First-principles data

formula  symmetry  case  functional  remark  result  measured
CuInGa3(010) surface  P21/m  d_slab = 5.8 Å  DFT (PBEsol)  -  near-Fermi-level density of states (DOS, window half-width ≈ 0.2 eV) 0.406 states/eV per atom  -
Al7As5Sb2  Cm  neutral missing As atom (site 3 of 3), 28-atom simulation cell, with respect to the elemental phases  HSE06 hybrid DFT  doubtful: it includes the strain energy of another functional's geometry  E_f 4.20 eV  -
SnSSe  I212121  -  HSE06 hybrid DFT  -  theoretical widest DOS gap near the Fermi level E_F 2.660 eV; theoretical E_gap (HOMO-LUMO) 2.660 eV  SnSSe (alloy, P-3m1): band gap = 1.59 eV (nanostructure, diffuse reflectance)
ZnGeO3  Pnma  (001) surface, 10.0 Å film  DFT (PBEsol)  -  ionization potential (IP) 7.09 eV  -
Sc2ZnO4  Fd-3m  Ga at the Zn position, 1 out of 4  r2SCAN meta-GGA  -  theoretical widest DOS gap near the Fermi level E_F 3.428 eV; theoretical E_gap (HOMO-LUMO) 0.000 eV  -
TiSn3S3Se5  Pm  sheet, 2 layers  r2SCAN+rVV10  doubtful  conduction band minimum below the vacuum level 5.96 eV  -
Hf3ZrIn3  P63/m  -  HSE12  -  near-Fermi-level density of states (DOS, window half-width ≈ 0.4 eV) 0.402 states/eV per atom  -
MgWPd6  P4/mmm  neutral missing Mg atom, 32-atom simulation cell, with respect to the elemental phases  r2SCAN+D3(BJ)  doubtful: it includes the strain energy of another functional's geometry  E_f 3.18 eV  -
ZrS  P4/nmm  -  HSE03  -  theoretical bandgap energy 0.00 eV  ZrS (NaCl type, Fm-3m): band gap = 0 eV (a metal, no gap)
Mo5WFe2S8  P1  -  MACE-MPA-0 (machine-learned potential)  -  atomic volume 17.2 Å³/atom  -
L12 Ni3Sn  -  vanadium at the Sn position, 1 out of 8  DFT-LDA  -  near-Fermi-level density of states (DOS, window half-width ≈ 0.4 eV) 0.624 states/eV per atom  -
MnPt2Zn8(010) surface  Immm  d_slab = 10.5 Å  SevenNet-l3i5 (machine-learned potential)  not the ground state  surface formation energy 0.67 J/m²  -
FeCu4Se2S2  Fmm2  -  r2SCAN meta-GGA  -  formation energy -0.33 eV per atom  -
CeN  Fm-3m  -  PET-OMat-S (machine-learned potential)  -  atomic volume 16.1 Å³/atom  volume = 15.73 Å³/atom (diffraction)
SrMg2InGe(100) surface  I4mm  d_slab = 6.8 Å  HSEsol  doubtful: it includes the strain energy of another functional's geometry  surface formation energy 0.93 J/m²  -
La6Rh2CoPt  R3  neutral H interstitial defect, 30-atom simulation cell, with respect to the elemental phases  DFT (PBEsol)  -  E_f -0.70 eV  -
In4Ga4SSe7  Cm  Fe substituting for Ga (site 1 of 4), 1 in 8  MACE-MPA-0+D3(BJ) (machine-learned potential)  -  substitution energy E_sub 1.78 eV  -
BaNiCu2  R-3m  Zn at the Cu position, 1 out of 16  PET-OMat-S (machine-learned potential)  -  substitution energy E_sub -0.40 eV  -
Tl2TeCl4I2  I4/m  -  HSE06 hybrid DFT  -  cell parameter a 7.553 Å; length of lattice vector c 11.20 Å; ρ_calc 4.844 g/cm3; ⟨d_NN⟩ 2.816 Å; mean nearest-neighbour distance of I 2.937 Å  -
Y6In2CO  Fm-3m  neutral missing In atom, 30-atom host supercell  r2SCAN meta-GGA  -  near-Fermi-level density of states (DOS, window half-width ≈ 0.4 eV) 0.622 states/eV per atom  -
NbCoAl(010) surface  Pnma  d_slab = 3.9 Å  MS0  doubtful: it includes the strain energy of another functional's geometry  surface formation energy 2.27 J/m²  -
Sn3O4 (tritin tetraoxide)  P21/c  As at the O position (site 1 of 2), 1 out of 16  HSE06+D3(BJ)  doubtful: the moment doesn't fit the electron count, so bands are partly filled on this k-mesh  theoretical widest DOS gap near the Fermi level E_F 1.038 eV; theoretical E_gap (HOMO-LUMO) 0.000 eV; net spin magnetization integrated over the cell 0.750 μ_B; highest spin magnetic moment among all atomic sites 0.124 μ_B  Sn3O4 (P21/c): band gap = 2.61 eV (nanostructure, diffuse reflectance)
Na4CdAs2(11-20) surface  R-3m  d_slab = 7.7 Å  r2SCAN+D3(BJ)  doubtful: it includes the strain energy of another functional's geometry  surface formation energy 0.50 J/m²  -
Hf3ZrAu4In2  Amm2  -  DFT (PBEsol)  -  polycrystalline longitudinal sound velocity 4.065 km s⁻¹; transverse elastic wave velocity in the polycrystal 2.131 km s⁻¹; Debye temperature (elastic) 263.3 K  -